Calculated properties

formula; symmetry; case; method; remark; result; measured
Mg₂PI; P3m1, #156; -; LDA; -; "elastic constant C13 11.42 GPa; elastic constant C33 37.03 GPa; elastic constant C44 3.34 GPa"; -
B2 ScPt; Pm3̄m, #221; -; LDA; -; formation energy -1.23 eV per atom; formation enthalpy -209.6 kJ/mol
HgSiNBi; P3m1, #156; -; PBEsol; -; "density of states within about 0.2 eV of the Fermi level 0.164 states/eV per atom; mean Fermi velocity 3.140 10⁵ m/s"; -
Ba₂SbTaO₆; Fm3̄m, #225; -; PBE; -; calculated band gap 1.70 eV; -
Pb2TeS; P4/mmm; at 1 GPa; PBEsol; -; calculated band gap 0.00 eV; -
LiC; Immm, #71; (100)-plane biaxial strain: -1.5%; PBE0@PBE; -; calculated smallest direct gap 5.442 eV; -
Cu₂CoSiTe₄; I4̄2m, #121; -; PBE; not the ground state; formation energy -0.02 eV per atom; -
2H-SiGe; -; uniaxial [0001] strain of -3.6%; LDA; -; lowest optical phonon at the zone centre (negative if imaginary) 57.04 cm⁻¹; -